First-principles data

At the PBE0@PBE level, 4H-SiC (P63mc) shows a theoretical band gap of 3.8 eV. Measurements on SiC (P63mc) find a band gap of 3.26 eV (4H, below 5 K).

At the HSE06 level, a 2D sheet of silicon (Si) shows a theoretical band gap of 0.0 eV.

According to PBE, KBiZr₂O₆ (P4/mmm) has a theoretical band gap of 2.2 eV.

According to PBEsol, ordered LiTa₀.₅Nb₀.₅O₃ (R3) (biaxial ε∥ = -1%, (0001) plane) has a theoretical band gap of 4.1 eV.

At the rev-vdW-DF2 level, ordered MoS₁.₅Te₀.₅ (Pmn2₁) shows a theoretical band gap of 0.3 eV.

At the PBE level, lithium metaarsenite (LiAsO₂) (R-3m) shows a theoretical band gap of 1.0 eV.

According to HSE03, ordered Ba₀.₅Sr₀.₅TiO₃ (P4/mmm) (P4/mmm ordering, 67% unlike pairs) (remark: doubtful: the cells may differ in a second way, such as a distortion that only some of them made, so their differences needn't come from the stated change) has a theoretical band gap of 2.9 eV. In the lab, Ba0.5Sr0.5TiO3 (alloy, Pm-3m) shows an optical gap of 3.2 eV (film, spin-coated at 8000 rpm on Si, annealed at 850 C, Tauc plot from reflectance).

According to HSE06@PBE, ordered Pb₃WO₅Br₁.₅Cl₀.₅ (Amm2) has a theoretical band gap of 3.6 eV.

According to r²SCAN, ordered In₀.₅Sc₀.₅N (R3m) has a theoretical band gap of 1.6 eV.

According to PBE, YInAl2N4 (P2/m) has a theoretical band gap of 1.5 eV.

At the PBEsol level, Ga₂AsN (R3m) shows a theoretical band gap of 0.0 eV.

According to HSE06@PBE, AlB3N4 (Imm2) (at 1.5 GPa) has a theoretical band gap of 4.6 eV.

According to HSE06@PBE, ordered BeI₁.₂₅Br₀.₇₅ (P1) (1 GPa) has a theoretical band gap of 5.0 eV.

According to HSE06, Sn₃Sb₄ (Fd-3m) (3 GPa) has a theoretical band gap of 0.0 eV.

According to rSCAN, fluorite-type PtGa₂ (lattice parameters set to PtAl₂ values) has a theoretical band gap of 0.0 eV. Experimentally, unstrained PtGa2 (CaF2 type, Fm-3m) has a band gap of 0 eV (a metal, no gap).

According to optB86b-vdW, ordered Ge₀.₃₇₅Si₀.₆₂₅ (Pm) has a theoretical band gap of 0.6 eV.

At the PBEsol+D3(BJ) level, ordered Ga₀.₅Al₀.₅As₀.₂₅P₀.₇₅ (Fmm2) ([010] axis strained by +2%, remaining dimensions unchanged) shows a theoretical band gap of 1.2 eV.

According to PBEsol, TaNb7N8 (Pmm2) (+3% uniaxial strain along [010]) has a theoretical band gap of 0.0 eV.

At the r2SCAN+D3(BJ) level, cubic lanthanum aluminate (Pm-3m) (-3% [110] uniaxial strain) shows a theoretical band gap of 3.7 eV. Experiment gives unstrained LaAlO3 (perovskite, R-3c) a band gap of 5.6 eV.

According to PBEsol, Nb3Ta3Al2 (R32) has a theoretical band gap of 0.0 eV.

At the HSE06@PBE level, GaAl₂N₃ (Cm) (Cm ordering, 44% unlike pairs) shows a theoretical band gap of 4.7 eV. Experimentally, GaAl2N3 (alloy, P63mc) has a band gap of 4.87 eV (film, optical transmittance and reflectance).

At the PBEsol level, a sheet of InSe (-1.5% biaxial strain in its plane) shows a theoretical band gap of 1.9 eV.

According to PBEsol, GaBSb2 (P-4m2) has a theoretical band gap of 0.0 eV.

At the HSE06@PBE level, ordered CdSe₀.₅Te₀.₅ (Cm) (biaxial ε∥ = +2%, (001) plane) shows a theoretical band gap of 1.1 eV.

According to PBE0@PBE, ordered MoS₀.₇₅Se₁.₂₅ (P3m1) (+1.6% biaxial (0001) strain at constant perpendicular cell length) has a theoretical band gap of 1.6 eV.

According to PBE, YRu₂Si₂ (I4/mmm) (12 GPa) has a theoretical band gap of 0.0 eV.

At the r2SCAN+D3(BJ) level, Al8P7As (R3) (on the lattice of Ga8P7As) shows a theoretical band gap of 1.3 eV.

According to PBE, Zr₃N (P6₃22) (lattice parameters set to Zr₃C values) has a theoretical band gap of 0.0 eV.

At the PBEsol level, body-centered tetragonal zinc oxide (biaxial ε∥ = +1%, (001) plane) shows a theoretical band gap of 0.6 eV. Measurements on unstrained ZnO (phase not stated) find a band gap of 3.2 eV (near room temperature).

At the LDA level, Sn₆SSe₅ (Amm2) (biaxial ε∥ = -2%, (001) plane) shows a theoretical band gap of 0.0 eV.

According to PBE0@PBE, ordered Sn₀.₅Ge₀.₅O₂ (Pmn2₁) has a theoretical band gap of 3.5 eV.

According to HSE06, cubic AlBiO₃ has a theoretical band gap of 2.8 eV.